Computed values

[GLLB-SC] Li2TaVO6 (space group #146), ε = +3% along [0001], all other strain components zero: calculated E_g (direct) = 3.992 eV
[HSE06] brannerite-type ZnV2O6 (space group C2/m), at 4 GPa: calculated E_g (direct) = 3.535 eV [expt.: ZnV2O6 (C2/m) at ambient pressure: smallest direct gap = 2.6 eV (powder, diffuse reflectance)]
[PBE0] Ga4Al2NAs5 (space group #156): calculated E_g (direct) = 0.634 eV
[LDA] cubic CdSe (space group #216), under uniaxial strain of -1% in the [110] direction: calculated E_g (direct) = 0.331 eV [expt.: unstrained CdSe (sphalerite, F-43m): band gap = 1.7 eV (300 K, direct)]
[PBEsol] ordered Sn0.5Ge0.5Se2 (space group #82), +1.5% (001) biaxial strain: calculated E_g (direct) = 1.361 eV
[TASK] Te8S (space group #5): calculated E_g (direct) = 0.560 eV
[PBE+D3] chalcopyrite MgSiP2 (space group I-42d), +3% biaxial strain in the (001) plane: calculated E_g (direct) = 1.159 eV [expt.: unstrained MgSiP2 (chalcopyrite, I-42d): band gap = 2.03 eV]
[PBEsol] dolomite (CaMgC2O6), -2.4% (0001) biaxial strain: calculated E_g (direct) = 5.365 eV
[HSE06@PBE] zinc-blende GaP (space group F-43m): calculated E_g (direct) = 2.712 eV [expt.: smallest direct gap = 2.89 eV]
[PBE] ordered CuCl0.8Br0.2 (space group #139): calculated E_g (direct) = 1.387 eV
[HSE06@PBE] HfZrO4 (space group P-4m2), +4.5% biaxial strain in the (001) plane, other dimensions held: calculated E_g (direct) = 5.605 eV
[r²SCAN] La2TiO5 (space group #62), +2% (010) biaxial strain, out-of-plane dimension fixed: calculated E_g (direct) = 3.943 eV
[HSE06@PBE] Al2MoO6 (space group #162): calculated E_g (direct) = 3.926 eV
[B3LYP] Tl3Al3P3SbAs2 (space group #157), at 4 GPa: calculated E_g (direct) = 1.333 eV
[B3PW91] InGaPSb (space group #25), +1% (001) biaxial strain (remark: doubtful: the run may have ended in a false, metastable or unconverged electronic or spin state): calculated E_g (direct) = 0.273 eV
[PBE] ZnTiO3 (space group R-3), on the lattice of CdTiO3: calculated E_g (direct) = 3.094 eV [expt.: unstrained ZnTiO3 (R-3): band gap = 3.1 eV]
[HSE06] Ga2BAs3 (space group #156), +1% (0001) biaxial strain: calculated E_g (direct) = 0.505 eV
[PBEsol0] Ga4TeSeS2 (space group #156): calculated E_g (direct) = 1.191 eV
[HSE06@PBE] BeLa2Sb2Te (space group #187), at 3 GPa: calculated E_g (direct) = 1.418 eV
[LDA] CaCN2 (space group #166): calculated E_g (direct) = 4.105 eV
[HSE06@PBE] BaCaSn2O6 (space group #44): calculated E_g (direct) = 3.311 eV
[SCAN] YLuO3 (space group #155), +2% (11-20) biaxial strain: calculated E_g (direct) = 4.753 eV
[PBE0@PBE] ordered Sn0.5Si0.5C (space group #160), +2.4% (0001) biaxial strain: calculated E_g (direct) = 3.709 eV
[HSE06] CuInSSe (space group #9): calculated E_g (direct) = 1.036 eV [expt.: CuInSSe (alloy, I-42d): band gap = 1.2 eV]